{"formula": "A15 IrTi3", "xc": "LDA", "volume [Å³/atom]": 14.8, "measured": "volume 15.64 Å³/atom (diffraction)"}